Simulation summary

Q: What does r2SCAN+rVV10 give for AlGeSe3 [P-31m] (T = 300 K)?
A: The median heat-carrier speed in the least thermally conductive direction is 1.7 km s⁻¹ and the κ-weighted median phonon lifetime for transport along the least conductive direction is 55 ps.

Q: What does HSE06 + SOC give for hole carriers in Al2Ru [I4/mmm]?
A: The Seebeck coefficient at 600 K and a carrier concentration of 1e+18 cm⁻³ is 347 μV K⁻¹, the Seebeck coefficient at 600 K and a carrier concentration of 1e+19 cm⁻³ is 319 μV K⁻¹, the Seebeck coefficient at 600 K and a carrier concentration of 1e+20 cm⁻³ is 154 μV K⁻¹ and the Seebeck coefficient at 600 K and a carrier concentration of 1e+21 cm⁻³ is 74 μV K⁻¹.

Task: estimate the r2SCAN + SOC result for hole carriers in ClH2O2Sm [Pnma].
Answer: Seebeck coefficient at 600 K and a carrier concentration of 1e+18 cm⁻³ 700 μV K⁻¹, Seebeck coefficient at 600 K and a carrier concentration of 1e+19 cm⁻³ 502 μV K⁻¹, Seebeck coefficient at 600 K and a carrier concentration of 1e+20 cm⁻³ 309 μV K⁻¹ and Seebeck coefficient at 600 K and a carrier concentration of 1e+21 cm⁻³ 142 μV K⁻¹

Task: estimate the r²SCAN result for BaF6SnZn [P3] (remark: signs depend on the cell's orientation).
Answer: SHG tensor component d33 -0.74 pm/V, SHG tensor component d31 0.19 pm/V, SHG tensor component d11 -0.12 pm/V and SHG tensor component d22 0.11 pm/V

Task: estimate the r²SCAN result for Ca2SiO3Cl2 [I4/m].
Answer: Ps 0.0 μC/cm²

Q: What does r²SCAN give for Ga3HoRu [Pm-3m]?
A: The r.m.s. band velocity at the Fermi level is 0.49 ×10⁶ m/s, the logarithmic moment ωln of the Eliashberg function is 13 meV, the Allen–Dynes root-mean-square phonon frequency ω2 is 16 meV, the Eliashberg function moment 2∫ω α²F(ω) dω is 110 meV², the phonon energy at which the cumulative electron-phonon coupling λ(ω) reaches half its total is 14 meV and the ħω_max is 31 meV.

Q: What does r2SCAN+rVV10 give for CaY2Te2Se2 [P2/m]?
A: The average phonon frequency of the Ca atoms is 167 cm-1, the average phonon frequency of the Y atoms is 138 cm-1, the average phonon frequency of the Te atoms is 100 cm-1 and the average phonon frequency of the Se atoms is 133 cm-1.

Task: estimate the r²SCAN result for B10Ba2H2Na2O19 [C2] (T = 600 K).
Answer: phonon frequency at 50% of cumulative κ_lat (grain size 100 nm) 69 cm-1 and phonon frequency at 90% of cumulative κ_lat (grain size 100 nm) 574 cm-1

Q: What does r²SCAN give for lacroixite (AlFNaO4P) (T = 600 K)?
A: The median phonon MFP for thermal transport is 2.7 nm, the median group velocity of heat-carrying phonons is 3.5 km s⁻¹ and the thermal-conductivity-weighted median phonon lifetime is 0.89 ps.

Q: What does r²SCAN give for LiAlAs2O7 [C2] (at 600 K)?
A: The lattice thermal conductivity along the a axis is 2.7 W/m·K, the κ_lat (b axis) is 2.4 W/m·K and the κL,c is 3.0 W/m·K.

Task: estimate the r2SCAN+U result for AuF6Fe [R-3] (T = 300 K).
Answer: median phonon MFP for thermal transport 27 nm, median group velocity of heat-carrying phonons 2.8 km s⁻¹ and thermal-conductivity-weighted median phonon lifetime 9.5 ps

Task: estimate the r²SCAN result for Sr3GeO5 [P4/ncc].
Answer: nearest-neighbour bond length d(Ge–O) 1.76 Å and nearest-neighbour bond length d(Sr–O) 2.44 Å

Q: What does r2SCAN+rVV10 give for CaAu2GeSe4 [I222] (remark: has imaginary modes)?
A: The lowest phonon frequency ω_min (imaginary shown as negative) is -52 cm-1, the ω_max is 288 cm-1 and the frequency of the uppermost LO branch as q → 0 is 280 cm-1.

Task: estimate the PBEsol result for AlCo4Mn3 [I4/mmm].
Answer: current polarization (j_maj − j_min)/(j_maj + j_min) 100 %

Q: What does HSE06 + SOC give for Ca3TeS2 [P-3m1]?
A: The undoped a-axis Seebeck coefficient at 900 K is -114 μV K⁻¹ and the intrinsic Seebeck coefficient along the c axis at 900 K is -1125 μV K⁻¹.

Q: What does HSE06 + SOC give for hole carriers in kappa-aluminum trifluoride?
A: The Seebeck coefficient at 900 K and a carrier concentration of 1e+18 cm⁻³ is 850 μV K⁻¹, the Seebeck coefficient at 900 K and a carrier concentration of 1e+19 cm⁻³ is 652 μV K⁻¹, the Seebeck coefficient at 900 K and a carrier concentration of 1e+20 cm⁻³ is 453 μV K⁻¹ and the Seebeck coefficient at 900 K and a carrier concentration of 1e+21 cm⁻³ is 255 μV K⁻¹.

Task: estimate the r2SCAN+rVV10 result for AlRbSe2 [Fddd] (T = 300 K).
Answer: lattice contribution to the thermal conductivity along a within one grain of size 100 nm 2.1 W/m·K, lattice contribution to the thermal conductivity along b within one grain of size 100 nm 0.39 W/m·K and intragranular κ_lat along the c axis (grain size 100 nm) 0.31 W/m·K

Task: estimate the r²SCAN result for AlBa3O5 [I4/mcm].
Answer: formation energy per atom -2.84 eV per atom

Q: What does r²SCAN give for WAlB [Cmcm]?
A: The Δa/a (%) per 1% ΔV/V is 0.33, the percent change in lattice parameter b per 1% change in volume is 0.38 and the percentage lattice strain Δc/c at 1% volume dilatation is 0.29.

Task: estimate the r2SCAN + SOC result for orthorhombic tantalum nickel selenide (remark: The undoped crystal's own electrons and holes change the coefficient by 10 μV/K or more up to 10²⁰ per cm³ at 300 K, up to 10²¹ at 600 K and up to 10²¹ at 900 K, and the second set's often at heavier doping and lower temperature too. Those values, of which some even have their sign reversed, hang on the overlap, and on giving electrons and holes the same relaxation time. r2SCAN can close a real gap. HSE06 gives these bands no gap).
Answer: undoped electrical conductivity over relaxation time along the c axis at 300 K 5.5 ×10¹⁸ per Ω m s, undoped electrical conductivity over relaxation time along the c axis at 600 K 7.0 ×10¹⁸ per Ω m s and undoped electrical conductivity over relaxation time along the c axis at 900 K 8.2 ×10¹⁸ per Ω m s

Q: What does r2SCAN+U give for CaF6InMo [P-31c]?
A: The magnetic moment per atom is 0.33 μB per atom.

Q: What does PBEsol + SOC give for Bi3Sc4Te [Cmmm]?
A: The energy below which phonons contribute half of the electrical resistivity at 77 K is 12 meV.

Q: What does r2SCAN+rVV10 give for perovskite barium zirconium sulfide?
A: The u_rms(Ba) along a at 298 K is 0.122 Å, the rms vibrational amplitude of Ba in the b direction at 298 K is 0.111 Å, the root mean square atomic displacement (Ba, ∥ c, 298 K) is 0.124 Å, the u_rms(Zr) along a at 298 K is 0.087 Å, the rms vibrational amplitude of Zr in the b direction at 298 K is 0.089 Å and the root mean square atomic displacement (Zr, ∥ c, 298 K) is 0.089 Å.

Experiment gives AlPO4 (P3221) an electronic permittivity of 2.35 (along c, optical value quoted from Weber's handbook). Experiment gives AlPO4 (cristobalite type) a refractive index of 1.465 (at 589 nm).
Q: What does r²SCAN give for aluminum orthophosphate (AlPO4) [I-4]?
A: The high-frequency dielectric constant is 2.09, the ε_ionic is 1.57, the index of refraction (n) is 1.45, the optical anisotropy Δn is 0.003, the reflectivity below the band gap is 0.033 and the αe is 5.88 Å³ per formula unit.

Q: What does r²SCAN give for divanadium phosphide (V2P) [Pnma]?
A: The dω/dP of the highest-frequency phonon is 3.6 cm-1/GPa, the −d ln ω_max/d ln V is 1.53, the lowest mode Grüneisen constant from 50 cm-1 upwards is 1.42 and the B0 is 218 GPa.

Task: estimate the r2SCAN+rVV10 result for HoBi [Fm-3m] (remark: without LO-TO splitting).
Answer: ω_max(Γ) 119 cm-1

Task: estimate the HSE06 + SOC result for free carriers (electrons) in BeSe2Zn [I-42d].
Answer: maximum S²σ/τ at 300 K for abs(S) ≥ 100 μV/K 4.8 ×10¹⁰ W/(m K² s) and maximum S²σ/τ at 600 K for abs(S) ≥ 100 μV/K 26 ×10¹⁰ W/(m K² s)

Q: What does r²SCAN give for β-ditantalum nitride (T = 300 K)?
A: The frequency at which the normalised accumulated lattice thermal conductivity reaches 50% is 106 cm-1 and the frequency at which the normalised accumulated lattice thermal conductivity reaches 90% is 165 cm-1.

Q: What does r2SCAN+U give for Al2MgO6V [P1] (T = 300 K)?
A: The phonon frequency at 50% of cumulative κ_lat (grain size 100 nm) is 142 cm-1 and the phonon frequency at 90% of cumulative κ_lat (grain size 100 nm) is 328 cm-1.

Task: estimate the r²SCAN result for CaO6PdPt2 [Cmmm].
Answer: ω_max 694 cm-1, frequency of the uppermost LO branch as q → 0 684 cm-1, average phonon frequency 389 cm-1, equivalent Debye temperature for the first phonon frequency moment 746 K, maximum phonon gap width Δω_max 0 cm-1 and zero-point vibrational energy 72.4 meV/atom

Task: estimate the r2SCAN+rVV10 result for Ba6S14Zn6Zr [I4/mcm].
Answer: root mean square atomic displacement (S, ∥ c, 298 K) 0.101 Å and rms vibrational amplitude of sulfur in a direction perpendicular to c at 298 K 0.109 Å

Task: estimate the HSE06 + SOC result for hole carriers in shcherbinaite (vanadia).
Answer: Seebeck coefficient at 900 K and a carrier concentration of 1e+18 cm⁻³ 840 μV K⁻¹ and Seebeck coefficient at 900 K and a carrier concentration of 1e+21 cm⁻³ 251 μV K⁻¹